Ni4Au intermetallic (C2/m), cell parameters taken from Pt4Au / PET-OMat-S (machine-learned potential) (remark: without LO-TO splitting) / highest Γ-point phonon frequency 178 1/cm
lanthanum tantalate (I41/a), pressure: 1.5 GPa / r2SCAN+D3(BJ)-ATM (remark: without LO-TO splitting) / highest Γ-point phonon frequency 831 1/cm [lab value: LaTaO4 (P21/c) at ambient pressure: highest zone-centre phonon 832 cm⁻¹ (polycrystal, 97.5% dense, infrared reflectivity fit)]